formula & symmetry & system & method & remark & result & experiment \\
\hline
CsInMoWO$_8$ & P3m1 & - & PBE0 & - & theoretical largest gap near E$_F$ 6.462 eV; theoretical occupied-unoccupied gap 6.462 eV & - \\
LuAl3O6 & R3 & - & r²SCAN & - & theoretical largest gap near E$_F$ 5.888 eV; theoretical occupied-unoccupied gap 5.888 eV & - \\
low-temperature lithium arsenate & - & neutral oxygen-site vacancy (site 1 of 3), 32-atom host supercell & GGA-PBE & - & theoretical largest gap near E$_F$ 3.603 eV; theoretical occupied-unoccupied gap 3.603 eV & - \\
MoSSe & P3m1 & vanadium atom occupying a molybdenum lattice site (site 3 of 4), 25% V-doped & PBE0 & - & theoretical largest gap near E$_F$ 0.364 eV; theoretical occupied-unoccupied gap 0.364 eV; M$_{tot}$ per cell 0.997 Bohr magnetons; maximum atom-resolved spin moment 1.113 Bohr magnetons & MoSSe (P3m1): band gap = 1.96 eV (film, 1 layer, 13 K, scanning tunnelling spectroscopy) \\
rutile-type silica & - & neutral silicon-site vacancy, 24-atom host supercell & GGA-PBEsol & doubtful: the moment doesn't fit the electron count, so bands are partly filled on this k-mesh & theoretical largest gap near E$_F$ 5.449 eV; theoretical occupied-unoccupied gap 0.000 eV & undoped SiO2 (P42/mnm): optical gap = 8.75 eV (single crystal, 290 K, optical absorption threshold) \\
niobium oxytrichloride & P-42$_1$m & nitrogen atom occupying an oxygen lattice site, 12.5% N-doped & r2SCAN+D3(BJ) & - & theoretical largest gap near E$_F$ 1.389 eV; theoretical occupied-unoccupied gap 0.699 eV & - \\
2H-CuAlO2 & P63/mmc & neutral Al-on-Cu antisite, under -2.4% of biaxial strain in the (0001) plane, 32-atom cell & HSEsol & - & theoretical largest gap near E$_F$ 1.112 eV & - \\
nickel oxide & R-3m & iron atom occupying a nickel lattice site, substitution level 1/14 & r²SCAN & - & theoretical largest gap near E$_F$ 1.995 eV; theoretical occupied-unoccupied gap 0.000 eV & undoped NiO (R-3m): band gap = 3.5 eV (4 K, optical reflectivity) \\
CsLiBr$_2$ & P4/nmm & neutral lithium-site vacancy, 32-atom host supercell & RPBE & - & theoretical largest gap near E$_F$ 4.580 eV; theoretical occupied-unoccupied gap 0.000 eV & - \\
cubic BAs & F-43m & - & PBE+D3 & - & theoretical largest gap near E$_F$ 1.207 eV; theoretical occupied-unoccupied gap 1.207 eV & band gap = 1.82 eV (zincblende) \\
MoWSe$_4$ & P-6m2 & neutral tungsten-on-molybdenum antisite, 24-atom host supercell & rev-vdW-DF2 & - & theoretical largest gap near E$_F$ 0.871 eV; theoretical occupied-unoccupied gap 0.871 eV & Mo0.5W0.5Se2 (monolayer, P63/mmc): optical gap = 1.57 eV (monolayer, 300 K, photoluminescence) \\
HfSnS$_4$ & P3m1 & - & r²SCAN & - & theoretical largest gap near E$_F$ 1.358 eV; theoretical occupied-unoccupied gap 1.358 eV & - \\